Computed values

formula, symmetry, system, functional, result, experiment
chalcopyrite CuGaTe2, -, with +1.6% equibiaxial strain applied parallel to (001), DFT (PBE), lattice constant a 6.193 Å; lattice constant c 11.95 Å, "unstrained CuGaTe2 (I-42d): a = 6.019, c = 11.931 Å (polycrystal, 99% dense, powder XRD)"
rhombohedral BiSb3Se2Te4, "R3m, no. 160", -, PBE+D3(BJ), lattice constant a 4.222 Å; lattice constant c 58.52 Å, -
monoclinic SiSe2, "C2/c, no. 15", "phosphorus dopant on a selenium site, 1 of 24 replaced", PBE+D3(BJ), lattice constant a 11.18 Å; lattice constant b 5.782 Å; lattice constant c 5.829 Å; mean distance from the doped site to its 2 nearest neighbours 2.237 Å; change in volume per atom -0.859 %, -
cubic InN, "F-43m, no. 216", -, DFT (PBE), lattice constant a 5.049 Å; density 6.648 g/cm³; mean distance to the nearest neighbour 2.186 Å; mean distance from N to its 4 nearest neighbours 2.186 Å, "a = 5 Å (zincblende, 298 K), density 6.97 g/cm³ (cubic, X-ray)"
Ge3Si, Cm, "Al substituting for Ge (site 2 of 6), 1 in 24", DFT (PBE), lattice constant a 14.95 Å; lattice constant b 4.004 Å; lattice constant c 6.936 Å; mean distance from the doped site to its 4 nearest neighbours 2.458 Å; change in volume per atom 0.174 %, -
Rb2GeS3, C2/m, "N substituting for S (6-fold site), 5.56% N", DFT (PBE), lattice constant a 13.62 Å; lattice constant b 6.988 Å; lattice constant c 9.861 Å; mean distance from the doped site to its nearest neighbour 1.816 Å; change in volume per atom -1.847 %, -
cubic Fe3Si, "Fm-3m, no. 225", -, DFT (PBE), lattice constant a 5.623 Å; density 7.310 g/cm³; mean distance to the nearest neighbour 2.435 Å; shortest distance between two atoms 2.435 Å, "a = 5.67 Å (gupeiite), density 7.25 g/cm³ (D0_3, from lattice parameters)"
orthorhombic ordered Ge0.5Si0.5O2, "C222_1, no. 20", -, DFT (PBEsol), lattice constant a 7.065 Å; lattice constant b 7.070 Å; lattice constant c 7.007 Å, -
dolomite-type SrB2SnO6, -, -, r2SCAN meta-GGA, lattice constant a 4.951 Å; lattice constant c 16.85 Å, "a = 4.941, c = 16.768 Å (diffraction)"
2H delafossite AuAlO2, -, -, DFT (PBE), lattice constant a 2.939 Å, -
orthorhombic CdBe4SSe4, "Imm2, no. 44", -, DFT (PBE), lattice constant a 3.738 Å; lattice constant b 18.75 Å; lattice constant c 5.367 Å, -
tetragonal Li3AgCl3Br, "I4mm, no. 107", -, DFT (PBE), lattice constant a 5.171 Å; lattice constant c 12.23 Å; density 3.199 g/cm³; mean distance to the nearest neighbour 2.517 Å; shortest distance between two atoms 2.399 Å, -
triclinic CuC2N2S2, "P-1, no. 2", "boron dopant on a carbon site, B doping level: 25%", PBE+D3(BJ), lattice constant a 3.814 Å; lattice constant b 5.649 Å; mean distance from the doped site to its nearest neighbour 1.286 Å, -
Rb2GeSe3, C2/m, -, DFT (PBEsol), lattice constant a 13.89 Å; lattice constant b 7.069 Å; lattice constant c 9.988 Å; β of the conventional cell 124.5 °, "a = 13.885, b = 7.133, c = 9.984 Å (X-ray diffraction, on the paper's own axes)"
hexagonal WSTe, "P-6m2, no. 187", -, rev-vdW-DF2, lattice constant a 3.339 Å; lattice constant c 13.29 Å, -
monoclinic ordered Si0.875Ge0.125, "Cm, no. 8", "indium dopant on a germanium site, 1 of 4 replaced", DFT (PBE), lattice constant a 14.56 Å; lattice constant b 3.866 Å; lattice constant c 6.757 Å; mean distance from the doped site to its 4 nearest neighbours 2.544 Å; change in volume per atom 1.403 %, -
orthorhombic GeS, "Pnma, no. 62", -, rev-vdW-DF2, lattice constant a 10.59 Å; lattice constant b 3.687 Å; lattice constant c 4.271 Å; density 4.168 g/cm³; mean distance to the nearest neighbour 2.457 Å; mean spacing of the layers 5.297 Å, "a = 10.44, b = 3.65, c = 4.3 Å (diffraction, on the paper's own axes), density 4.24 g/cm³ (orthorhombic)"
rhombohedral GaP, "R-3m, no. 166", -, DFT (PBE), lattice constant a 3.882 Å; lattice constant c 19.30 Å; density 3.983 g/cm³; mean distance to the nearest neighbour 2.310 Å; shortest distance between two atoms 2.219 Å, GaP (F-43m): density 4.13 g/cm³ (theoretical density)
trigonal TiCoSi, "P31m, no. 157", -, DFT (PBE), lattice constant a 6.024 Å; lattice constant c 3.714 Å, -
monoclinic ordered W0.25Mo0.75S1.25Se0.75, "Pm, no. 6", "rhenium dopant on a molybdenum site (next to 5 S and 1 Se), 1 of 6 replaced", r2SCAN+D3(BJ), lattice constant a 5.573 Å; lattice constant b 3.226 Å; lattice constant c 12.62 Å; mean distance from the doped site to its 6 nearest neighbours 2.408 Å; change in volume per atom -0.075 %, -
monoclinic ordered Ga0.75Al0.25Sb, "Cm, no. 8", "tin dopant on an aluminum site (site 1 of 2), 1 of 4 replaced", DFT (PBEsol), lattice constant a 14.25 Å; lattice constant b 8.762 Å; lattice constant c 10.33 Å; mean distance from the doped site to its 4 nearest neighbours 2.838 Å; change in volume per atom 1.876 %, -
trigonal Au3Mg2, "P-3m1, no. 164", -, r2SCAN meta-GGA, lattice constant a 4.507 Å; lattice constant c 5.668 Å, -
orthorhombic PtNiSi2, "Pmn2_1, no. 31", -, DFT (PBE), lattice constant a 3.516 Å; lattice constant b 5.405 Å; lattice constant c 5.844 Å; density 9.268 g/cm³; mean distance to the nearest neighbour 2.367 Å; shortest distance between two atoms 2.362 Å, -
orthorhombic In3P2As, "Pmm2, no. 25", "tin dopant on a phosphorus site (site 3 of 3), 1 of 8 replaced", r2SCAN meta-GGA, lattice constant a 4.242 Å; lattice constant b 12.87 Å; lattice constant c 6.012 Å; mean distance from the doped site to its 4 nearest neighbours 2.761 Å; change in volume per atom 2.798 %, -